Computed values

* double perovskite Ba2ScTaO6: r²SCAN+rVV10 calculated band gap 3.64 eV [measured: band gap 4.66 eV (powder, diffuse reflectance)]